r²SCAN gives orthorhombic palladium selenite (space group #62) a mean atomic volume of 13.9 Å3/atom. Experiment gives PdSeO3 (P21/m) a volume of 15.14 Å³/atom (193 K, diffraction).